{"compound": "Bi2Ag2RbNa2K", "space_group": "Pm", "method": "r²SCAN", "formation energy from the elements [eV atom⁻¹]": -0.3}
{"compound": "InAu2Cu", "space_group": "P4/mmm", "method": "PET-OMat-S (machine-learned potential)", "elastic stiffness constant C44 [GPa]": 29.48, "Poisson's ratio (Voigt–Reuss–Hill average)": 0.412, "longitudinal sound velocity vl (polycrystalline) [km s⁻¹]": 3.089, "speed of sound (shear waves, polycrystal) [km s⁻¹]": 1.194, "Debye characteristic temperature from elastic data [K]": 155.4}
{"compound": "Hf3TiO8", "space_group": "C2/m", "system": "-1.6% biaxial strain in the (001) plane", "method": "r²SCAN", "remark": "without LO-TO splitting", "highest Γ-point phonon frequency [cm⁻¹]": 816}
{"compound": "Al2NP", "space_group": "Pmc2_1", "method": "HLE17", "calculated VBM–CBM gap [eV]": 1.3}
{"compound": "BaMg2P2", "space_group": "P-3m1", "method": "HSE", "calculated minimum vertical band gap [eV]": 2.506}
{"compound": "LiGeNO", "space_group": "R3m", "method": "GGA-PBEsol", "lowest q = 0 optical phonon frequency ν_opt (minus sign if imaginary) [cm⁻¹]": 165.6, "orientation-averaged phonon thermal conductivity at 300 K [W m⁻¹ K⁻¹]": 62.41, "phonon thermal conductivity κph in the plane normal to c at 300 K [W m⁻¹ K⁻¹]": 85.54, "phonon thermal conductivity along the c-axis at 300 K [W m⁻¹ K⁻¹]": 16.15, "isotopically pure lattice thermal conductivity κ_pure at 300 K, averaged over x, y and z [W m⁻¹ K⁻¹]": 70.17, "direction-averaged optical dielectric constant": 4.128}
{"compound": "SO2", "space_group": "Pmc2_1", "method": "r2SCAN+D3(BJ)", "remark": "without LO-TO splitting", "highest Γ-point phonon frequency [cm⁻¹]": 1248, "measured": "SO2 (Aea2): highest zone-centre phonon 1322 cm⁻¹ (infrared absorption)"}
{"compound": "Ti3Si", "space_group": "I4/mmm", "method": "r²SCAN", "remark": "without LO-TO splitting", "highest Γ-point phonon frequency [cm⁻¹]": 335}
{"compound": "PdBaO3", "space_group": "P6_3mc", "system": "[11-20] axis strained uniaxially by +1.2%", "method": "GW (G0W0@HSE06)", "calculated minimum vertical band gap [eV]": 4.116}
{"compound": "CuAg2Mo2", "space_group": "I4mm", "system": "at 8 GPa", "method": "HSE12s+SOC", "calculated VBM–CBM gap [eV]": 0.0}
{"compound": "C49 TiSi2", "space_group": "Cmcm", "system": "-2% equibiaxial strain in (100)", "method": "GGA-PBEsol", "density of states N(E) averaged over approximately EF ± 0.2 eV [states/eV per atom]": 0.262, "strain energy per atom [meV atom⁻¹]": 9.610, "average in-plane stress (σxx + σyy)/2 (tensile > 0) [GPa]": -5.714}
{"compound": "Co4LuY3C4", "space_group": "I-42m", "method": "MACE-MPA-0 (machine-learned potential)", "volume per atom [A^3/atom]": 15}
{"compound": "Cs2RbScF6", "space_group": "Fm-3m", "method": "r²SCAN", "remark": "without LO-TO splitting", "highest Γ-point phonon frequency [cm⁻¹]": 513}
{"compound": "IrPdNi2Si2", "space_group": "P4mm", "method": "DFT-LDA", "density of states N(E) averaged over approximately EF ± 0.2 eV [states/eV per atom]": 0.345}
{"compound": "AlMnSi", "space_group": "I4/mmm", "method": "HSE12s", "volume per atom [A^3/atom]": 13}
{"compound": "K5H4F", "space_group": "Immm", "method": "PET-MAD-S 1.6+D3(BJ) (machine-learned potential)", "bulk modulus K [GPa]": 18}
{"compound": "FeMnLaGe2", "space_group": "I-4m2", "method": "r²SCAN", "magnetization M [μB per atom]": 1.3}
{"compound": "Ga5N2As3", "space_group": "Imm2", "method": "GGA-PBEsol", "volume per atom [A^3/atom]": 17}
{"compound": "HgCu2GeS2Se2", "space_group": "Fmm2", "method": "GGA-PBEsol", "lowest q = 0 optical phonon frequency ν_opt (minus sign if imaginary) [cm⁻¹]": 35.00, "orientation-averaged phonon thermal conductivity at 300 K [W m⁻¹ K⁻¹]": 1.907, "isotopically pure lattice thermal conductivity κ_pure at 300 K, averaged over x, y and z [W m⁻¹ K⁻¹]": 1.917}
{"compound": "SnBaTe2", "space_group": "P4/mmm", "method": "r²SCAN", "remark": "doubtful: the cell and its end members may not have kept one structure", "energy relative to the composition-weighted average of SnTe and BaTe in their Fm-3m forms [meV atom⁻¹]": 101.3}
{"compound": "PbSiGe2", "space_group": "C2/m", "system": "[010] axis strained uniaxially by +2%", "method": "AM05", "density of states N(E) averaged over approximately EF ± 0.2 eV [states/eV per atom]": 0.074}
{"compound": "CuMgKSe2", "space_group": "P2/c", "method": "GGA-PBEsol", "volume per atom [A^3/atom]": 26}
{"compound": "LaPdInGa2", "space_group": "F222", "method": "HSE", "volume per atom [A^3/atom]": 21}
{"compound": "ordered YSb0.2P0.8", "space_group": "Immm", "method": "SevenNet-0 (machine-learned potential)", "lowest q = 0 optical phonon frequency ν_opt (minus sign if imaginary) [cm⁻¹]": 54.96}
{"compound": "InZrSe", "space_group": "P4/nmm", "method": "r²SCAN", "density [g/cm³]": 7.215, "mean NN distance [Å]": 2.825, "lattice parameter a [Å]": 3.881, "lattice parameter c [Å]": 8.710, "In-site bond length averaged over the 4 nearest neighbours [Å]": 2.744}
{"compound": "AlAg2Ca2", "space_group": "Immm", "method": "PBEsol+SOC", "density of states N(E) averaged over approximately EF ± 0.2 eV [states/eV per atom]": 0.469}
{"compound": "Ti2CrMn2Fe", "space_group": "C2/m", "method": "GGA-PBEsol", "remark": "without LO-TO splitting", "highest Γ-point phonon frequency [cm⁻¹]": 405}
{"compound": "Al2Bi2BaO7", "space_group": "R32", "system": "-1.5% equibiaxial strain in (0001)", "method": "DD-PBE0", "calculated minimum vertical band gap [eV]": 5.867}
{"compound": "HgCu2GeSTe2Se", "space_group": "Cm", "method": "MS-PBEl", "remark": "doubtful: it includes the strain energy of another functional's geometry", "formation energy from the elements [eV atom⁻¹]": -0.1}
{"compound": "Cs2SCl4IBr", "space_group": "I4mm", "method": "HSE", "calculated VBM–CBM gap [eV]": 2.4}
{"compound": "TaAlPb2O6", "space_group": "Fm-3m", "method": "HSE", "lattice parameter a [Å]": 7.838, "density [g/cm³]": 9.910, "mean NN distance [Å]": 2.105, "shortest Pb nearest-neighbour distance [Å]": 2.771, "first-shell Pb bond distance (max.) [Å]": 2.771}
{"compound": "YLaSeTe", "space_group": "R3m", "method": "r²SCAN", "(ρλ)_ab [10⁻¹⁶ Ω m²]": 25.22}